{"formula": "β-bismuth orthotantalate", "case": "niobium incorporated on the tantalum sublattice (site 1 of 2), substituted fraction x = 1/4", "xc": "PBEsol", "substitution energy [eV]": 0.68}
{"formula": "rhombohedral BaPbMgN₆Ge₆O₆", "sg": "R3", "xc": "revTPSS", "remark": "doubtful: it includes the strain energy of another functional's geometry", "energy of mixing from Ba2MgN6Ge6O6 and Pb2MgN6Ge6O6 in the R-3 structure [meV/atom]": 3.172}
{"formula": "wurtzite LiBr", "sg": "P63mc", "case": "(10-10) surface, 3.6 Å film", "xc": "r²SCAN+rVV10", "remark": "doubtful: it includes the strain energy of another functional's geometry", "surface energy [J/m²]": 0.22}
{"formula": "(112̄0)-oriented trigonal MgYAlGe₂ surface", "sg": "P3m1", "case": "8.5-Å-thick slab", "xc": "r2SCAN", "mean distance to the nearest neighbour [Å]": 2.626, "distance between the film's outermost nuclei [Å]": 6.767, "shortest distance between two atoms [Å]": 2.499}
{"formula": "orthorhombic LaCuPdSb₂", "sg": "Cmme", "xc": "r²SCAN-L", "density of states within about 0.4 eV of the Fermi level [states/eV per atom]": 0.418}
{"formula": "orthorhombic LaPS", "sg": "Pnma", "case": "antimony incorporated on the phosphorus sublattice, substituted fraction x = 1/8", "xc": "PET-OMat-S (machine-learned potential)", "substitution energy [eV]": 0.47}
{"formula": "(010)-oriented monoclinic ThZrTiO₆ surface", "sg": "Cm", "case": "5.8-Å-thick slab", "xc": "r²SCAN+rVV10", "electron affinity [eV]": 2.56}
{"formula": "(001)-oriented monoclinic LiTlHgTe₂ surface", "sg": "C2/m", "case": "9.1-Å-thick slab", "xc": "HISS", "theoretical band gap [eV]": 2.11}
{"formula": "Sr2NiTaO6", "sg": "I4/m", "case": "neutral Ta-on-Sr antisite, 40-atom cell", "xc": "r2SCAN", "mean outward shift of the defect site's first shell of neighbours [Å]": -0.246, "largest shift of a host atom [Å]": 0.572}
{"formula": "BeZn2S3", "sg": "Imm2", "case": "(010) surface, 21.9 Å film", "xc": "r2SCAN", "electron affinity [eV]": 2.84}
{"formula": "inverse spinel magnesium indate", "sg": "Imma", "case": "copper incorporated on the magnesium sublattice, substituted fraction x = 1/4", "xc": "r2SCAN", "net spin moment of the cell [μB]": 1.015, "largest spin moment on one atom [μB]": 0.689}
{"formula": "(101̄0)-oriented hexagonal Ga₃Bi surface", "sg": "P6₃/mmc", "case": "17.1-Å-thick slab", "xc": "OFR2", "remark": "doubtful: it includes the strain energy of another functional's geometry", "surface energy [J/m²]": 0.33}
{"formula": "tetragonal Nb₅Pd₄As₄", "sg": "I4/m", "xc": "r2SCAN", "formation energy [eV per atom]": -0.58}
{"formula": "trigonal palladium ditelluride", "sg": "P3̄m1", "case": "calcium incorporated on the palladium sublattice, substituted fraction x = 1/9", "xc": "r2SCAN", "density of states within about 0.4 eV of the Fermi level [states/eV per atom]": 0.492}
{"formula": "(101̄0)-oriented hexagonal Mg₂RhSi surface", "sg": "P6₃/mmc", "case": "10.8-Å-thick slab", "xc": "r²SCAN+SOC", "remark": "doubtful: it includes the strain energy of another functional's geometry", "surface energy [J/m²]": 1.72}
{"formula": "tetragonal Mg₇CuO₈", "sg": "P4/mmm", "case": "neutral magnesium vacancy (site 1 of 4), 32-atom simulation cell, with respect to the elemental phases", "xc": "LAK", "remark": "doubtful: it includes the strain energy of another functional's geometry", "formation energy [eV]": 5.73}
{"formula": "tetragonal Pd₅Cu₂Sb", "sg": "I4/mmm", "xc": "HSE06", "theoretical band gap [eV]": 0.00}
{"formula": "(110)-oriented tetragonal ScTi₄Ir₅ surface", "sg": "P4/mmm", "case": "4.2-Å-thick slab", "xc": "HSE06", "remark": "doubtful: it includes the strain energy of another functional's geometry", "surface energy [J/m²]": 2.25}
{"formula": "MnPt5P", "sg": "P4/mmm", "experiment": "ordered moment = 3.051 μB (for Mn, 9 K, powder neutron diffraction)", "xc": "PBEsol", "density of states within about 0.4 eV of the Fermi level [states/eV per atom]": 0.447, "spin polarisation near the Fermi level [%]": 35.61, "largest spin moment on one atom [μB]": 3.941}
{"formula": "Pb4SnS5", "sg": "C2/m", "xc": "PET-OMAD-S (machine-learned potential)", "volume [Å³ per atom]": 25.3}
{"formula": "Ba3Be3AsP2H3", "sg": "R3", "xc": "HSE06", "bulk modulus [GPa]": 60}
{"formula": "YAsS4", "sg": "P-1", "case": "sheet, 2 layers", "xc": "rev-vdW-DF2", "ionization energy [eV]": 6.63}
{"formula": "tetragonal Ta₄Nb₄Mo", "sg": "I4/mmm", "xc": "PET-OMAD-S (machine-learned potential)", "elastic constant C44 [GPa]": 27.14, "Poisson's ratio (Hill average)": 0.408, "longitudinal speed of sound in a polycrystal [km/s]": 4.087, "transverse speed of sound in a polycrystal [km/s]": 1.615, "elastic Debye temperature [K]": 210.6}
{"formula": "(110)-oriented orthorhombic Pb₂SnS₃ surface", "sg": "Pmmn", "case": "11.7-Å-thick slab", "xc": "HSE06", "theoretical smallest direct gap [eV]": 1.437}